{"formula": "NbSnZr", "sg": "#139", "xc": "r2SCAN", "bulk modulus [GPa]": 131}
{"formula": "La3O10ReTa", "sg": "#8", "xc": "r2SCAN", "formation energy [eV/atom]": -3.13}
{"formula": "defect chalcopyrite zinc thiogallate", "sg": "#82", "xc": "HSE06+D3", "formation energy [eV/atom]": -0.89}
{"formula": "strontium polonide", "sg": "#225", "xc": "HSE06", "complexity factor of the holes in HSE06": 1.6, "hole mass in HSE06, in the lightest direction [mₑ]": 0.38, "hole mass in HSE06, in the heaviest direction [mₑ]": 0.38, "least vertical distance from the holes' band to the next, near its edge, in HSE06 [eV]": 0.00, "assured complexity factor of the holes in HSE06": 1.6, "assured density-of-states mass of the holes in HSE06 [mₑ]": 0.53}
{"formula": "Ba5O10Ru2", "sg": "#194", "xc": "r2SCAN", "elongation of the equilibrium shape": 1.15, "flatness of the equilibrium shape": 1, "share of the equilibrium shape on its main form of face [%]": 74, "mean surface energy of the equilibrium shape [J/m²]": 0.68, "formation energy of a 5 nm particle [eV per atom]": -2.257, "sphericity of the equilibrium shape": 0.91}
{"formula": "Al2MgN4Si", "sg": "#7", "xc": "HSE06", "formation energy [eV/atom]": -1.35}
{"formula": "Ir2Si", "sg": "#62", "xc": "PBEsol", "calculated band gap [eV]": 0.00}
{"formula": "WCr2", "sg": "Fd-3m", "case": "(331) surface, no spin", "xc": "r2SCAN", "work function [eV]": 4.34}
{"formula": "α-B2MnO4", "case": "(100) slab", "xc": "r²SCAN+U", "ionization energy [eV]": 5.16}
{"formula": "AgCuHgSe4Sn", "sg": "#82", "xc": "r²SCANh", "formation energy [eV/atom]": -0.35}
{"formula": "GaO6SbSr2", "sg": "#87", "xc": "HSE06", "calculated least direct gap [eV]": 3.32, "calculated band gap with spin-orbit coupling [eV]": 3.31, "density [g/cm³]": 6.32, "energy above competing phases [meV/atom]": 13, "expt.": "band gap = 3.52 eV (powder, 295 K, diffuse reflectance), density = 6.22 g/cm³ (tetragonal)"}
{"formula": "Sn(SCN)F", "sg": "Pnma", "case": "interstitial Ag", "xc": "r²SCAN+rVV10, against HSE06's band edges", "defect's donor level, below the conduction-band bottom [eV]": 1.61, "defect's acceptor level, above the valence-band top [eV]": 1.95, "defect's deepest level, from the nearer band edge [eV]": 1.61}
{"formula": "AgAlSe4Zn2", "sg": "#121", "case": "(101) slab", "xc": "r²SCAN+rVV10", "surface energy [J/m2]": 0.59}
{"formula": "Y3GaS6", "sg": "Cmc21", "xc": "r2SCAN", "bulk modulus [GPa]": 69}
{"formula": "In4K3Pt4", "sg": "#217", "case": "(211) slab", "xc": "r2SCAN", "surface energy [J/m2]": 0.63}
{"formula": "C2OsY2", "sg": "#62", "case": "(010) slab", "xc": "r²SCAN+rVV10", "surface energy [J/m2]": 1.57}
{"formula": "Ir2LiO6", "sg": "#150", "xc": "r2SCAN", "bulk modulus [GPa]": 210}
{"formula": "O6RuScSr2", "sg": "#12", "case": "(100) slab", "xc": "r²SCAN+rVV10", "remark": "from the mean of two faces 1.8 eV apart; about 1.6 eV more on a face of like energy", "semilocal electron affinity [eV]": 3.71, "semilocal ionisation energy [eV]": 4.46}
{"formula": "MgHg2Cd2Te5", "sg": "I-4m2", "xc": "r²SCANh", "calculated least direct gap [eV]": 1.09, "density [g/cm³]": 6.14, "energy above competing phases [meV/atom]": 3}
{"formula": "AsGaSr", "sg": "#62", "xc": "r2SCAN", "density [g/cm³]": 4.94, "energy above competing phases [meV/atom]": 19, "cohesive energy [eV/atom]": 3.46, "states at Fermi level [per eV per atom]": 0.05}
{"formula": "perovskite O3PrV", "xc": "r²SCAN+rVV10", "volume [Å³/atom]": 11.8, "expt.": "O3PrV (Pm-3m): volume = 11.77 Å³/atom (diffraction)"}
{"formula": "As2CaP", "sg": "#12", "xc": "r²SCAN+rVV10", "elongation of the equilibrium shape": 1.09, "flatness of the equilibrium shape": 1.274, "share of the equilibrium shape on its main form of face [%]": 37, "mean surface energy of the equilibrium shape [J/m²]": 0.72, "formation energy of a 5 nm particle [eV per atom]": -0.577, "sphericity of the equilibrium shape": 0.90}
{"formula": "langasite-type Al3NbO14Si2Sr3", "xc": "HSE06", "calculated least direct gap [eV]": 5.76, "calculated band gap with spin-orbit coupling [eV]": 5.72, "density [g/cm³]": 4.05, "energy above competing phases [meV/atom]": -4}
{"formula": "Pd3Au13", "sg": "C2/m", "case": "(11-5) surface", "xc": "r2SCAN", "work function [eV]": 5.21}
{"formula": "Ag2CdSSe3Sn", "sg": "#8", "case": "Ag self-interstitial", "xc": "a hydrogen-like model (on r²SCAN+rVV10's band mass)", "remark": "a hydrogen-like estimate", "defect's donor level, below the conduction-band bottom [eV]": 0.01, "defect's deepest level, from the nearer band edge [eV]": 0.01}
{"formula": "Y2TeSe", "sg": "R3m", "xc": "r2SCAN", "formation energy [eV/atom]": -1.81}
{"formula": "Co2NZr4", "sg": "#227", "case": "(311) slab", "xc": "r2SCAN", "surface energy [J/m2]": 2.15}
{"formula": "B11 AgZr", "xc": "r2SCAN", "elongation of the equilibrium shape": 1, "flatness of the equilibrium shape": 1.21, "share of the equilibrium shape on its main form of face [%]": 26, "mean surface energy of the equilibrium shape [J/m²]": 1.60, "formation energy of a 5 nm particle [eV per atom]": 0.128, "sphericity of the equilibrium shape": 0.96}
{"formula": "AuP2", "sg": "#14", "xc": "HSE06", "calculated least direct gap [eV]": 0.73, "calculated band gap with spin-orbit coupling [eV]": 0.51}
{"formula": "CaLi4P2", "sg": "#166", "xc": "r2SCAN", "density [g/cm³]": 1.86, "energy above competing phases [meV/atom]": 5, "cohesive energy [eV/atom]": 3.14}
{"formula": "BaGeO8P2", "sg": "#147", "xc": "r2SCAN", "electronic permittivity by r2SCAN": 2.92}
{"formula": "C2HfNb2", "sg": "#166", "case": "(0001) slab, slab: large", "xc": "r2SCAN", "adsorption energy of O by r2SCAN [eV]": -2.496}